{"compound": "coesite (silicon dioxide)", "space_group": "C2/c", "method": "DFT-PBEsol", "remark": "without LO-TO splitting", "maximum zone-center phonon frequency (no LO-TO splitting) [cm^-1]": 1195, "expt.": "SiO2 (P42/mnm): highest zone-centre phonon 966.2 cm⁻¹ (Raman)"}
{"compound": "indium sulphide (In2S3)", "space_group": "R-3c", "system": "at a pressure of 4 GPa", "method": "DFT-PBEsol", "mean atomic volume [Å³ per atom]": 21.0, "expt.": "In2S3 (R-3c) at ambient pressure: volume 21.83 Å³/atom (diffraction)"}
{"compound": "TiMoNi", "space_group": "Fmmm", "method": "EAM (force field)", "mean atomic volume [Å³ per atom]": 14.7}
{"compound": "wurtzite CdO", "space_group": "P63mc", "method": "B3LYP", "calculated electronic band gap [eV]": 1.44, "expt.": "CdO (Fm-3m): optical gap 2.5 eV (direct)"}
{"compound": "GeSn2", "space_group": "P3m1", "system": "+4.5% strain along [0001], no Poisson relaxation", "method": "SevenNet-0 (machine-learned potential)", "energy relative to the unstrained structure [meV/atom]": 10.72, "uniaxial tensile stress (negative in compression) [GPa]": 2.223}
{"compound": "Mg2Hg2S3Se", "space_group": "R3m", "method": "HISS", "calculated minimum direct band gap [eV]": 1.509}
{"compound": "cubic Na3Sb", "space_group": "Fm-3m", "system": "-0.5% uniaxial strain along [001]", "method": "DFT-HSE06", "calculated minimum direct band gap [eV]": 1.089, "energy relative to the unstrained structure [meV/atom]": -0.213, "uniaxial tensile stress (negative in compression) [GPa]": -0.052, "expt.": "Na3Sb (hexagonal, P63/mmc): band gap 1.1 eV (n-type photocathode)"}
{"compound": "yttrium silicide (Y3Si2)", "space_group": "P4/mbm", "method": "DFT (LDA)", "mean atomic volume [Å³ per atom]": 22.3}
{"compound": "TiMo5Al2C4", "space_group": "P3m1", "method": "r2SCAN+rVV10", "formation energy [eV per atom]": -0.22}
{"compound": "AgCNS", "space_group": "Cm", "method": "DFT-PBEsol", "remark": "doubtful: it relaxed to a cell whose proportions differ from the given one's by over 8%", "mean atomic volume [Å³ per atom]": 21.7, "expt.": "AgCNS (C2/c): volume 17.71 Å³/atom (diffraction)"}
{"compound": "intermetallic VTa", "space_group": "Cmmm", "system": "in the unit cell of VMo", "method": "DFT-PBEsol", "electron-phonon coupling parameter": 1.282, "electronic MFP λ_e (T = 300 K) [nm]": 2.351, "expt.": "unstrained Ta0.5V0.5 (alloy, Im-3m): electron–phonon coupling constant 0.558 (by McMillan's formula, McMillan formula)"}
{"compound": "potassium gallium tin sulfide (KGaSnS4)", "space_group": "I-4", "system": "(001)-plane biaxial strain: +1.5%, cell clamped out of plane", "method": "DFT-r2SCAN", "calculated minimum direct band gap [eV]": 2.833, "expt.": "unstrained KGaSnS4 (cubic, Pa-3): band gap 2.1 eV"}